Relaxed structures from a DFT study of AlP (F-43m) with O on 6.25% of the P sites (1.5×10²¹ cm⁻³); periodic array of neutral dopants, at the undoped r2SCAN lattice

They can include metastable forms, forms that only their symmetry keeps from distorting, and reference structures, such as a clean host or a free molecule. Many lattices were held, and may come from another functional.

A doped cell (Al16P15O, net moment 1 μB), relaxed in r2SCAN on the undoped crystal's lattice:
{"group": "R3m", "cell": {"a": 15.495, "c": 9.489}, "sites": [["Al", "3a", 0, 0, 0.4871], ["Al", "9b", 0.0839, 0.1678, 0.1662], ["Al", "9b", 0.1422, 0.0711, 0.8344], ["Al", "9b", 0.1669, 0.3337, 0.831], ["Al", "18c", 0.003, 0.2529, 0.5018], ["O", "3a", 0, 0, 0.8176], ["P", "9b", 0.0843, 0.1687, 0.415], ["P", "9b", 0.1652, 0.0826, 0.0823], ["P", "9b", 0.1676, 0.3351, 0.0824], ["P", "18c", 0.0909, 0.4239, 0.419]]}

A doped cell (Al16P15O, net moment 0.9 μB), relaxed in r2SCAN on the undoped crystal's lattice:
{"group": "I-43m", "cell": {"a": 10.957}, "sites": [["Al", "8c", 0.1112, 0.1112, 0.8888], ["Al", "24g", 0.1254, 0.3729, 0.6271], ["O", "2a", 0, 0, 0], ["P", "6b", 0, 0, 0.5], ["P", "24g", 0.0004, 0.2453, 0.7547]]}
